DFT results

formula	symmetry	system	lab value	functional	remark	result
CuSb2	Pnnm, no. 58	-	-	revTPSS	-	V/N 22.4 Å^3/atom
MnP-type NiSi	-	+1.5% strain applied along the [010] axis	-	r²SCAN	-	longest Ni bond length in the first coordination shell 2.698 Å; mean lateral strain ε_lat -0.613 %
Cs4Na2Li2TeSe3	Fmm2, no. 42	pressure: 3 GPa	-	GLLB-SC	-	theoretical E_g 4.74 eV
Mo3N	R-3c, no. 167	fixed Ti3N cell	-	HSE	-	theoretical E_g 0.00 eV
Fe8Co2GaSn	I4/mmm, no. 139	-	-	GGA-PBEsol	-	K_0 174 GPa
Be2ZnSe3	Cc	+1.2% biaxial strain in the (001) plane	-	GGA-PBEsol	-	theoretical E_g^dir 2.766 eV
CuCoZnGa	F-43m, no. 216	-	-	PBEsol+DMFT	-	largest local d moment surviving at long times in the paramagnet 0.385 μ_B; instantaneous d-shell moment (maximum over sites) 1.386 μ_B; quasiparticle mass renormalization 1.585
AlB2-type CrB2	P6/mmm	-	volume = 7.82 Å³/atom (diffraction)	MACE-MPA-0 (machine-learned potential)	-	V/N 7.5 Å^3/atom
PtAu2Zn	P4mm, no. 99	-	-	PET-OMat-S (machine-learned potential)	-	formation energy -0.22 eV/atom
HfRu2B2	I4/mmm, no. 139	-	-	HSE	without LO-TO splitting	highest optical phonon frequency at Γ 482 1/cm
luzonite-type InGa3N4	-	uniaxial strain ∥ [110]: +2%, transverse dimensions constant	In0.25Ga0.75N (alloy, wurtzite, P63mc): band gap = 2.71 eV (film, spectroscopic ellipsometry)	HSE	-	theoretical E_g^dir 1.984 eV
Zn3Pt6CoNi2	C2/m	-	-	GGA-PBEsol	-	theoretical E_g 0.00 eV
rock-salt TiN	Fm-3m	-	density = 5.4 g/cm³ (cubic, 293 K), a = 4.22 Å	GGA-PBEsol	-	volumetric mass density 5.523 g/cm³; mean nearest-neighbor separation 2.103 Å; lattice parameter a 4.206 Å; Ti-site bond length averaged over the 6 nearest neighbours 2.103 Å
Hf2TaTi3N6	R32	-	-	GGA-PBEsol	without LO-TO splitting	highest optical phonon frequency at Γ 688 1/cm
Ag5Pt	Cmmm, no. 65	fixed Rh5Pt cell	-	r²SCAN	-	density of states N(E) averaged over approximately E_F ± 0.2 eV 0.221 states/eV per atom
ZnRuGa	Pmmm, no. 47	-	-	SOGGA	-	V/N 16.3 Å^3/atom
AgZn2InO4	I-42m, no. 121	-2% strain applied along the [110] axis	-	HSE	-	V/N 13.8 Å^3/atom
CdHg2In3Sb3S3	Cm, no. 8	-	-	r²SCAN	-	lattice parameter a 7.735 Å; unit-cell edge length b 13.42 Å; unit-cell parameter c 7.579 Å; volumetric mass density 5.920 g/cm³; mean nearest-neighbor separation 2.613 Å; lattice parameter β (conventional cell) 109.8 deg
Zr3N4	Fd-3m, no. 227	-	-	HSE	-	formation energy -1.65 eV/atom
ScRhAu2	P4/mmm	-3% uniaxial strain along [110]	-	mBEEF	doubtful	strain energy 9.381 meV per atom
YSc2GaN4	Pm, no. 6	fixed YIn2GaN4 cell	-	r²SCAN	-	frequency of the lowest Γ-point optical mode (negative values denote imaginary frequencies) 115.1 1/cm
Hf4C	Pm-3m, no. 221	-	-	HSE	without LO-TO splitting	highest optical phonon frequency at Γ 507 1/cm
Sc2YN3	Pmmn	-	-	r²SCAN	-	formation energy -2.10 eV/atom
TiAuGa	F-43m	-	-	MS2	-	conduction-band effective mass 0.66 m0
In2Al3As5	I-4m2	at 1 GPa	-	HSE	-	V/N 24.6 Å^3/atom
LaBr2	R3m, no. 160	+2.4% (0001) biaxial strain	-	vdW-DF3-opt1	-	average Fermi velocity 1.029 10⁵ m/s; strain energy 6.193 meV per atom; average in-plane normal stress (+ tensile, − compressive) 1.242 GPa
BaPtTe	I4_1md, no. 109	-	-	SCAN+rVV10	-	V/N 28.2 Å^3/atom
BaCdO2	P3_121, no. 152	-	-	LDA	-	theoretical E_g 1.72 eV
AgAuAl2Se4	I-4, no. 82	-	-	HISS+SOC	-	theoretical E_g 2.13 eV
AlZr3	P63/mmc	-	AlZr3 (Pm-3m): volume = 21.18 Å³/atom (diffraction)	EAM (force field)	-	V/N 22.3 Å^3/atom
PbCd2SeS2	Cm	-	-	rev-vdW-DF2	-	V/N 29.9 Å^3/atom
Na3Ag2AuF6	C2/m, no. 12	-1.6% (001) biaxial strain	-	r²SCAN	-	lattice parameter a 5.527 Å; unit-cell edge length b 9.554 Å; unit-cell parameter c 6.858 Å; volumetric mass density 5.663 g/cm³; mean nearest-neighbor separation 2.089 Å; shortest Ag nearest-neighbour distance 2.076 Å